First-principles data

r2SCAN run on CaGe2O5 in Pbam, Te substituting for Ge (6-fold site), 1 in 8 finished: computed widest gap near the Fermi level = 2.093 eV, computed gap between filled and empty levels = 2.093 eV
vdW-DF-cx run on tetragonal LiLa2AuO2Te2 in P-4m2, No. 115, neutral antisite gold on the tellurium sublattice, 32-atom cell finished: computed widest gap near the Fermi level = 0.291 eV, computed gap between filled and empty levels = 0.000 eV
LDA run on ordered In0.4Al0.6P in No. 8, Cd replacing Al (Cd(Al)) (site 2 of 3), 1 in 9 finished: computed widest gap near the Fermi level = 1.494 eV, computed gap between filled and empty levels = 0.000 eV
BEEF-vdW run on MoO4Tl2 in No. 5, Ca replacing Tl (Ca(Tl)) (6-fold site), 1 in 8 finished: computed widest gap near the Fermi level = 3.028 eV, computed gap between filled and empty levels = 0.000 eV
HISS run on Cu3Ga3Se2Te4 in Cc, neutral Te vacancy (site 4 of 4), 24-atom cell finished: computed widest gap near the Fermi level = 1.069 eV, computed gap between filled and empty levels = 1.069 eV
HSE06 run on Au3La3Sb4 in No. 220, Zn replacing Au (Zn(Au)), 1 in 12 finished: computed widest gap near the Fermi level = 0.708 eV, computed gap between filled and empty levels = 0.000 eV; vs observed: undoped Au3La3Sb4 (I-43d): band gap 0.15 eV (polycrystal, optical reflectivity)
DD-RSH-CAM run on K3BiO4 in P-1, neutral O vacancy (site 1 of 4), 32-atom cell finished: computed widest gap near the Fermi level = 3.841 eV, computed gap between filled and empty levels = 3.841 eV
HSE06 run on ordered Ga0.375Al0.625As0.75Sb0.25 in No. 8, Si replacing Sb (Si(Sb)) (next to 3 Al and 1 Ga), 1 in 6 (remark: doubtful) finished: computed widest gap near the Fermi level = 0.660 eV
HSE06 run on In3N8Sc4Y in No. 8, P replacing N (P(N)) (site 7 of 8), 1 in 16 finished: computed widest gap near the Fermi level = 1.925 eV, computed gap between filled and empty levels = 1.925 eV
DD-RSH-CAM run on Al2BiLaO6 in No. 44, Ti replacing Bi (Ti(Bi)), 1 in 4 finished: computed widest gap near the Fermi level = 5.124 eV, computed gap between filled and empty levels = 5.124 eV, net spin moment of the cell = 1 μB, largest spin moment on one atom = 0.784 μB
HSE06 run on As3Be4Na in No. 123, Hg replacing Na (Hg(Na)), 1 in 8 finished: computed widest gap near the Fermi level = 0.768 eV, computed gap between filled and empty levels = 0.000 eV
HISS run on CaPb2Br6, Te substituting for Br (next to 3 Pb) in a sheet, 1 in 18 finished: computed widest gap near the Fermi level = 2.245 eV, computed gap between filled and empty levels = 1.398 eV, net spin moment of the cell = 1 μB, largest spin moment on one atom = 0.599 μB